Simulation summary

GGA-PBEsol predicts that MnIr4 [I4/m, tetragonal] (remark: not the ground state) has a volume of 13.5 Å³ per atom.
GGA-PBEsol predicts that CaMg2PBi [P3m1, trigonal] has a volume of 25.1 Å³ per atom.
r²SCAN predicts that BaAg3In [I4mm, tetragonal] has a volume of 26.2 Å³ per atom.
GGA-PBEsol predicts that SrYPt2P2 [P-3m1, trigonal] has a volume of 20.0 Å³ per atom.
rev-vdW-DF2 gives Ga5BN6 [P-62m] a volume of 12.8 Å³ per atom.
r²SCAN gives Co2ZrGe2 [I4/mmm, tetragonal] a volume of 14.4 Å³ per atom.
r²SCAN gives Ta2IrAl3 [P63/mmc] a volume of 15.2 Å³ per atom.
MACE-MPA-0 (machine-learned potential) predicts that Ca2LaYGa4Si3Ge [Cm, monoclinic] has a volume of 22.0 Å³ per atom.
GGA-PBEsol gives Y2Ni2Al [Immm, orthorhombic] a volume of 18.2 Å³ per atom.
LDA predicts that ordered SrAs2.5P0.5 [Cm, monoclinic] has a volume of 23.1 Å³ per atom.
optB86b-vdW predicts that Sn2Ge3SSe4 [Cm, monoclinic] has a volume of 24.2 Å³ per atom.
HSE06+D3 predicts that ordered In0.5Ga0.5Te [P-3m1, trigonal] has a volume of 33.7 Å³ per atom.
PET-OMAD-S (machine-learned potential) gives Cs2TcF6 [P-3m1, trigonal] a volume of 18.4 Å³ per atom. As measured, it has a volume of 18.66 Å³/atom (200 K, diffraction).
GGA-PBEsol predicts that ZnCdHgS3 [Cc] has a volume of 22.9 Å³ per atom.
PET-MAD-S 1.6 (machine-learned potential) predicts that Sc2RuZn2 [I4/mmm, tetragonal] (remark: doubtful: it relaxed to a cell whose proportions differ from the given one's by over 8%) has a volume of 16.7 Å³ per atom.
r²SCAN gives SrCuZn3 [Cmcm, orthorhombic] a volume of 19.4 Å³ per atom.
GGA-PBEsol gives Fr2ScAgCl6 [Fm-3m] a volume of 27.9 Å³ per atom.
GGA-PBEsol gives BaCaSn [Pnma, orthorhombic] a volume of 36.6 Å³ per atom.
r²SCAN predicts that RbLiCdS2 [C2/m, monoclinic] has a volume of 26.0 Å³ per atom.
r²SCAN predicts that In5Sn6 [C2/m, monoclinic] has a volume of 27.9 Å³ per atom.
GGA-PBEsol predicts that Zn2Cu2Sn3SiP8 [C2, monoclinic] has a volume of 20.6 Å³ per atom.
r²SCAN predicts that Fe5Co3 [Im-3m, cubic] has a volume of 11.4 Å³ per atom.
r²SCAN predicts that MnP-type PtSi has a volume of 15.1 Å³ per atom. Experiment gives it a volume of 14.95 Å³/atom (diffraction).
GGA-PBEsol predicts that Rh3PtAl4 [Pmmm, orthorhombic] has a volume of 13.4 Å³ per atom.
GGA-PBEsol gives Al8N2P4SbAs [Amm2, orthorhombic] a volume of 18.4 Å³ per atom.
SevenNet-0 (machine-learned potential) gives KNa2AsO4 [I-42m, tetragonal] a volume of 15.9 Å³ per atom.
r²SCAN gives MgNi6As2P2 [Amm2, orthorhombic] a volume of 12.5 Å³ per atom.
r²SCAN predicts that Hf5Te6Se2 [C2/m, monoclinic] has a volume of 28.0 Å³ per atom.
r²SCAN gives NbRhAu [I4mm] a volume of 16.4 Å³ per atom.
r²SCAN gives Sr4Pb4S4TeSe3 [R3m, rhombohedral] a volume of 29.6 Å³ per atom.
HSE12 predicts that Hf3WPd4Si4 [Pm, monoclinic] has a volume of 15.5 Å³ per atom.
PET-OMAD-S (machine-learned potential) predicts that Pd3Ag2S [P4132] has a volume of 15.5 Å³ per atom.